Computed values

DFT-LDA gives AgCu3Zn4 (No. 123) (+1.5% strain applied along the [001] axis) a D(E) averaged from about 0.2 eV below to about 0.2 eV above E_F of 0.258 states/eV per atom, an E(ε) − E(0) of 0.559 meV/atom and an axial stress under uniaxial loading (tensile positive) of 0.617 GPa. r²SCAN gives In2Bi3Sb (No. 187) (-4.5% strain applied along the [0001] axis) (remark: doubtful: the k-mesh, or the interpolation on it, may be too coarse) a D(E) averaged from about 0.2 eV below to about 0.2 eV above E_F of 0.456 states/eV per atom, an E(ε) − E(0) of 19.20 meV/atom and an axial stress under uniaxial loading (tensile positive) of -5.415 GPa. WC gives BeCu2PbTe4 (No. 82) a D(E) averaged from about 0.2 eV below to about 0.2 eV above E_F of 0.296 states/eV per atom. HSE predicts that BaPdC2O6 (No. 166) has a D(E) averaged from about 0.2 eV below to about 0.2 eV above E_F of 0.184 states/eV per atom. TM gives YZr2Rh4Zn (No. 166) (constrained to the ScZr2Rh4Zn lattice) a D(E) averaged from about 0.2 eV below to about 0.2 eV above E_F of 0.682 states/eV per atom. r²SCAN-L predicts that AgAuNiSn (No. 156) (at 2.5 GPa) has a D(E) averaged from about 0.2 eV below to about 0.2 eV above E_F of 0.395 states/eV per atom and an average electron speed at the Fermi level of 6.006 10⁵ m/s. vdW-DF-cx predicts that WCoCu (No. 107) has a D(E) averaged from about 0.2 eV below to about 0.2 eV above E_F of 0.706 states/eV per atom and an average electron speed at the Fermi level of 1.822 10⁵ m/s. GGA-PBEsol gives RbSiTe2 (No. 140) a D(E) averaged from about 0.2 eV below to about 0.2 eV above E_F of 0.279 states/eV per atom. r²SCAN predicts that Zr5Te4 (No. 87) (under biaxial strain of +0.8% in the (001) plane) has a D(E) averaged from about 0.2 eV below to about 0.2 eV above E_F of 0.609 states/eV per atom, an E(ε) − E(0) of 1.310 meV/atom and a mean in-plane stress (negative in compression) of 1.005 GPa. r²SCAN predicts that TiVN2 (No. 166) has a D(E) averaged from about 0.2 eV below to about 0.2 eV above E_F of 0.531 states/eV per atom and an average electron speed at the Fermi level of 4.717 10⁵ m/s. vdW-DF2 predicts that KNp2Te6 (No. 71) has a D(E) averaged from about 0.2 eV below to about 0.2 eV above E_F of 0.712 states/eV per atom and a spin polarization near E_F of 78.01 %. TASK predicts that SrPdCuZn (No. 160) (constrained to the SrNiCuZn lattice) has a D(E) averaged from about 0.2 eV below to about 0.2 eV above E_F of 0.306 states/eV per atom and an average electron speed at the Fermi level of 7.713 10⁵ m/s. DFT-LDA predicts that RbAuF4 (P4/mmm) has a D(E) averaged from about 0.2 eV below to about 0.2 eV above E_F of 0.157 states/eV per atom. vdW-DF2 gives HgTe (No. 194) (at 1 GPa) a D(E) averaged from about 0.2 eV below to about 0.2 eV above E_F of 0.671 states/eV per atom. SOGGA predicts that TaTiMn4B2 (Amm2) (+0.8% uniaxial strain along [100]) has a D(E) averaged from about 0.2 eV below to about 0.2 eV above E_F of 0.868 states/eV per atom, a spin polarization near E_F of -12.97 % and a maximum local spin moment of 0.316 μ_B. MS1 predicts that V8Cr (No. 139) has a D(E) averaged from about 0.2 eV below to about 0.2 eV above E_F of 1.587 states/eV per atom. WC gives MoIr2 (No. 191) a D(E) averaged from about 0.2 eV below to about 0.2 eV above E_F of 0.949 states/eV per atom and an average electron speed at the Fermi level of 5.203 10⁵ m/s. r²SCAN gives Ti4Ru (No. 166) a D(E) averaged from about 0.2 eV below to about 0.2 eV above E_F of 0.888 states/eV per atom. GGA-PBEsol predicts that gamma′-TaCo3 has a D(E) averaged from about 0.2 eV below to about 0.2 eV above E_F of 0.978 states/eV per atom, an average electron speed at the Fermi level of 2.591 10⁵ m/s, a VRH shear modulus G of 150.8 GPa, an E_VRH of 382.4 GPa, an elastic stiffness constant C11 of 414.9 GPa and an elastic stiffness constant C12 of 204.3 GPa. rev-vdW-DF2 predicts that TiMn2Te6 (No. 12) (strained +4.5% in shear between [010] and [001]) has a D(E) averaged from about 0.2 eV below to about 0.2 eV above E_F of 0.572 states/eV per atom, a spin polarization near E_F of -46.52 %, a maximum local spin moment of 2.662 μ_B, an E(ε) − E(0) of 2.905 meV/atom and a shear stress τ of 0.796 GPa. GGA-PBEsol predicts that Sc2Co4MgZn (Amm2) has a D(E) averaged from about 0.2 eV below to about 0.2 eV above E_F of 0.807 states/eV per atom. WC predicts that La2Li3AlGe4 (No. 115) has a D(E) averaged from about 0.2 eV below to about 0.2 eV above E_F of 0.123 states/eV per atom. When CoPt (P4/mmm) is measured, the ordered moment is 1.7 μB (for Co, on a powder). HSE predicts that L10 CoPt (+1% strain applied along the [001] axis) has a D(E) averaged from about 0.2 eV below to about 0.2 eV above E_F of 0.423 states/eV per atom, a spin polarization near E_F of -45.59 % and a maximum local spin moment of 2.355 μ_B. vdW-DF-cx predicts that Sc3CoCd (P63/mmc) has a D(E) averaged from about 0.2 eV below to about 0.2 eV above E_F of 1.237 states/eV per atom.